| formula | space group | system | theory | remark | result | measured |
|---|---|---|---|---|---|---|
| Pt3Bi2Se2 | I213 | Pb substituting for Pt, 1 in 12 | DFT (PBEsol) | - | density of states within about 0.4 eV of the Fermi level 0.320 states/eV per atom | - |
| Sc$_6$GeTe$_2$S$_3$ | C2 | - | hybrid DFT (HSE06) | - | energy of formation -1.57 eV per atom | - |
| La3NTe3 | C2/m | - | BEEF-vdW | doubtful: it includes the strain energy of another functional's geometry | energy of formation -1.63 eV per atom | - |
| (1 1 0)-oriented Y$_3$AgCu$_2$ surface | P4/mmm | 7.4 Å film | N12 | - | work function 2.95 eV | - |
| Ti$_4$SiC$_2$Sb | P$\bar{6}$m2 | Si$_\text{C}$ (q = 0), 32-atom cell, from the pure elements | LAK | doubtful: it includes the strain energy of another functional's geometry | defect formation energy 3.59 eV | - |
| TaPd$_9$Ga$_2$ | P4/mmm | Al$_\text{Ga}$, 1 in 8 | DFT (r2SCAN) | - | density of states within about 0.4 eV of the Fermi level 0.420 states/eV per atom | - |
| Hf$_2$SnGeO$_8$ | Pmmm | Vac$_\text{Hf}$ (q = 0) (site 2 of 3), 24-atom cell, from the pure elements | DFT-LDA | doubtful: it includes the strain energy of another functional's geometry | defect formation energy 17.73 eV | - |
| L12 TaRh$_3$ | - | - | HISS | - | density of states within about 0.4 eV of the Fermi level 0.340 states/eV per atom | - |
| V$_8$Ni$_7$Rh | Imm2 | - | DFT (PBEsol) | - | volume 11.8 Å³ per atom | - |
| Hf$_3$NbS$_8$ | P$\bar{3}$m1 | Br$_\text{S}$ (site 3 of 4), 1 in 24 | r²SCAN+D3(BJ) | - | substitution energy 0.39 eV | - |
| Cr$_4$GeSe$_8$ | R$\bar{3}$m | Mn$_\text{Cr}$ (site 2 of 2), 1 in 8 | DFT (r2SCAN) | - | density of states within about 0.4 eV of the Fermi level 0.383 states/eV per atom; spin polarisation near the Fermi level 61.32 %; net spin moment of the cell 21.36 μB; largest spin moment on one atom 3.421 μB | - |
| EuHCl | P4/nmm | - | DFT (PBEsol) | - | bulk modulus 48 GPa | - |
| Zr3Se2Te4 | P-3m1 | neutral Zr vacancy (next to 6 Te), 36-atom cell, from the pure elements | HSE06+D3(BJ) | doubtful: it includes the strain energy of another functional's geometry | defect formation energy 6.15 eV | - |
| ScCuSnS$_3$ | P2$_1$/m | Hg$_\text{Cu}$, 1 in 6 | DFT (r2SCAN) | - | lattice constant a 3.863 Å; lattice constant b 9.895 Å; lattice constant c 6.707 Å; mean distance from the doped site to its 4 nearest neighbours 2.698 Å; change in volume per atom 2.390 % | - |
| Zr$_3$S$_5$Se | P1 | Te$_\text{Se}$, 1 in 4 | HSE06+D3(BJ) | doubtful: it includes the strain energy of another functional's geometry | substitution energy 0.92 eV | - |
| In$_3$Ga$_3$Al$_2$Sb$_8$ | Cm | Ge$_\text{Ga}$ (site 1 of 3), 1 in 9 | PET-OMAD-S+D3(BJ) (machine-learned potential) | - | substitution energy 0.61 eV | - |
| (1 1 0)-oriented MgPdAu$_6$ surface | Fmmm | 11.7 Å film | MGGAC | - | calculated band gap 0.00 eV | - |
| Pd$_2$Si | P31m | Sn$_\text{Pd}$ (4-fold site), 1 in 18 | hybrid DFT (HSE06) | - | substitution energy 3.45 eV | - |
| CuNbO3 | P-1 | (010) surface, 4.5 Å film | HISS | - | electron affinity 4.00 eV | - |
| (0001)-oriented Au$_3$Ag surface | P6$_3$/mmc | 7.2 Å film | hybrid DFT (HSE06) | - | work function 5.18 eV | - |
| Ba2AgGa4Ge3 | C222 | Tl substituting for Ga (site 1 of 3), 1 in 12 | DFT (PBEsol) | - | density of states within about 0.4 eV of the Fermi level 0.363 states/eV per atom | - |
| Zr4CrZn3 | P4/mmm | (110) surface, 9.3 Å film | HISS | doubtful: it includes the strain energy of another functional's geometry | surface energy 1.25 J/m² | - |
| GaAl3P3As | Pm | - | DFT (PBEsol) | - | calculated widest gap near the Fermi level 1.214 eV; calculated gap between filled and empty levels 1.214 eV | - |
| (1 0 0)-oriented IrPt$_4$Pd$_3$ surface | I4/mmm | 5.8 Å film | DFT (PBEsol) | - | work function 5.52 eV | - |
| NaAlPb$_2$O$_6$ | R3 | Al$_\text{Pb}$ (q = 0) (site 2 of 2), 40-atom cell, from the pure elements | hybrid DFT (HSE06) | doubtful: it includes the strain energy of another functional's geometry | defect formation energy -2.55 eV | - |
| In$_7$AlN$_8$ | P3m1 | - | DFT (r2SCAN) | - | lattice constant a 3.493 Å; lattice constant c 22.68 Å | - |
| Te$_4$O$_9$ | R$\bar{3}$ | Mn$_\text{Te}$ (4-fold site), 1 in 8 | DSH | - | calculated widest gap near the Fermi level 3.345 eV; calculated gap between filled and empty levels 3.345 eV; net spin moment of the cell 3 μB; largest spin moment on one atom 3.437 μB | - |
| fcc Co | - | Cd$_\text{Co}$, 1 in 27 | hybrid DFT (HSE06) | doubtful: it includes the strain energy of another functional's geometry | substitution energy 1.34 eV | - |
| CoRhF6 | R-3 | (11-20) surface, 7.4 Å film | HISS | - | calculated band gap 2.82 eV | - |
| rock-salt AlAs | - | - | rSCAN | - | volume 18.1 Å³ per atom | AlAs (F-43m): volume 22.67 Å³/atom (diffraction) |
| (11$\bar{2}$0)-oriented V$_2$CoNiSi$_2$ surface | R$\bar{3}$m | 3.8 Å film | DFT (r2SCAN) | doubtful | surface energy 1.90 J/m² | - |
| anti-ReO3-type Na$_3$N | - | P$_\text{N}$, 1 in 8 | WC | doubtful: it includes the strain energy of another functional's geometry | substitution energy -1.12 eV | - |